Calculated properties

rhombohedral ordered In₀.₈Ga₀.₂As (space group R3m) was studied in MACE-MPA-0+D3(BJ) (machine-learned potential) (remark: without LO-TO splitting), where its maximum zone-center phonon frequency (no LO-TO splitting) equals 246 cm⁻¹. When In0.8Ga0.2As (alloy, F-43m) is measured, the highest zone-centre phonon is 250 cm⁻¹ (far-infrared reflectivity).
Within optB88-vdW, a (010) film of Ca2SnGe (about 9 Å thick (on the ordered crystal's own axes), with Li for the outermost Ca) (remark: doubtful) is found to have a work function φ of 3.93 eV.
Within PW91, tetragonal FeCu (space group P4/mmm) is found to have a DOS near EF (about ±0.4 eV) of 0.811 states/eV per atom, a spin polarisation in the vicinity of the Fermi level of -60.72 %, a VRH shear modulus G of 53.13 GPa, a VRH Young's modulus of 142.3 GPa, a largest on-site spin moment of 2.741 Bohr magnetons and a polycrystalline Poisson's ratio ν (Hill average) of 0.339. As measured, Fe0.5Cu0.5 (alloy, Fm-3m) has an ordered moment of 2.35 μB (for Fe, low-temperature saturation magnetization).
Within r2SCAN meta-GGA, the (101̄0) surface of 2H-aluminum monophosphide (film thickness 10.0 Å) is found to have an ionization potential of 5.92 eV.
The (112̄0) surface of trigonal Cu₂InAlO₄ (space group P3̄m1) (film thickness 7.7 Å) was studied in GGA-PBEsol, where its E_surf equals 0.85 J m⁻².
A neutral Al vacancy in wurtzite AlN (space group P63mc) (36-atom cell) was studied in r2SCAN meta-GGA, where its cell spin magnetic moment equals 3 Bohr magnetons.
Within GGA-PBEsol, the (010) surface of orthorhombic TiTaAl₄ (space group Amm2) (film thickness 7.8 Å) is found to have a DOS near EF (about ±0.2 eV) of 0.509 states/eV per atom.
A freestanding sheet of monoclinic AlVSe₂S₂ (space group Pm) (1 ML) was studied in PBE+D3(BJ), where its cleaving energy equals 0.46 J m⁻².
The (11-20) surface of WMo3N4 (space group P-6m2) (4.3 Å film) was studied in GGA-PBE, where its DOS near EF (about ±0.2 eV) equals 0.480 states/eV per atom.
cubic ordered Mg₀.₇₅Zn₀.₂₅Te (space group P4̄3m) was studied in GGA-PBE, where its me* equals 0.16 m_0.
orthorhombic NiCuO₄ (space group Imma) was studied in r2SCAN meta-GGA, where its largest on-site spin moment equals 0.492 Bohr magnetons.
A neutral Al vacancy (VAl) (site 2 of 2) in monoclinic Sc₃InAl₂N₆ (space group C2) (pure-element reservoirs, 36-atom supercell) was studied in DFT-LDA (remark: doubtful: it includes the strain energy of another functional's geometry), where its formation energy equals 7.93 eV.
A P-on-C substitution (PC) in rhombohedral ScAlCO (space group R3̄m) (1 in every 8 substituted) was studied in PET-OMAD-S (machine-learned potential), where its ΔE_sub equals -0.08 eV.
Within GGA-PBE, the (001) surface of B20 manganese silicide (film thickness 6.8 Å) is found to have a mean nearest-neighbour (NN) spacing of 2.349 Å, a slab thickness between the outermost nuclei of 5.345 Å and a closest atom–atom distance of 2.328 Å.
orthorhombic TaWSi₄ (space group Cmmm) was studied in PW91 (remark: doubtful: it includes the strain energy of another functional's geometry), where its formation energy per atom equals -0.32 eV per atom.
Within PBE+D3, a sheet of Ga2SeS (space group P3m1) (2 layers) is found to have a cleaving energy of 0.29 J m⁻².